Simulation summary

## LiAlSe2 in P-4m2
PBEsol results
calculated band-gap energy: 2.16 eV
lab value: LiAlSe2 (Pna21): band gap 3.6 eV (powder, optical band gap)

## Al6P2As3Sb in P3m1
HISS results
calculated band-gap energy: 1.35 eV